DFT results

1. ScTi4N4 (space group I4/m, #87), face: (0 0 1): r2SCAN meta-GGA contribution of {001} to the surface area of the equilibrium crystal shape (ECS) 34 %
2. Be2GeSiAs4 (space group I-4, #82): r2SCAN meta-GGA heat of formation -0.27 eV per atom
3. K4SnF3 (space group I-43m, #217): r2SCAN meta-GGA magnetization M 0.00 μB per atom
4. monoclinic double perovskite Sr2CaMoO6: DD-r2SCANH with spin-orbit coupling excess of the smallest direct bandgap over the fundamental bandgap at the DD-r2SCANH level 0.04 eV
5. cubic tantalum carbide: DFT (PBEsol) compression modulus 346 GPa; vs observed: bulk modulus = 344 GPa (room-temperature experiment of Brown et al. 1966)
6. Na2Ni3O7 (space group P-1, #2): DFT (PBEsol) calculated minimum direct band gap 0.65 eV
7. Mo4GaAlB4 (space group P2/c, #13): r2SCAN meta-GGA heat of formation -0.44 eV per atom
8. Mg24Zn4CrV3O32 (space group C2/m, #12): r2SCAN+U ρ 4.27 g/cm³, energy above the convex hull of competing phases 68 meV per atom
9. Al12O17 (space group P6_3/mmc, #194): r2SCAN meta-GGA heat of formation -3.10 eV per atom
10. WOs3Ir3 (12-30) surface (space group P6_3/m, #176): r2SCAN meta-GGA E_surf 3.40 J m-2
11. KGa2Mo6N9 (space group P-6c2, #188): r2SCAN meta-GGA magnetization M 0.00 μB per atom
12. Sr7CuTa4V4O24 (space group P1, #1): r2SCAN+U largest local moment 1.48 Bohr magnetons, magnetisation μ0M 0.17 T, min(E_non-FM) − EFM 2 meV per magnetic atom
13. elpasolite Rb2NaGaF6: r2SCAN meta-GGA heat of formation -3.09 eV per atom
14. Pb3O2(OH)2 (space group R3c, #161): HSE06 hybrid DFT calculated minimum direct band gap 3.07 eV
15. BaFeRh3As3 (space group Cmme): r2SCAN meta-GGA largest local moment 2.66 Bohr magnetons, magnetisation μ0M 0.00 T, Fermi-level spin polarization magnitude 0.00 %, min(E_non-FM) − EFM -64 meV per magnetic atom
16. HgZnTe2 (space group P-4m2): the study of doping limits (r2SCAN+rVV10, against HSE06's band edges) depth of the n-type pinning level below the bottom of the conduction band 0.06 eV, E_pin(p-type) − E_VBM -0.47 eV, lower of the two doping limits, each measured into the gap from its band edge -0.47 eV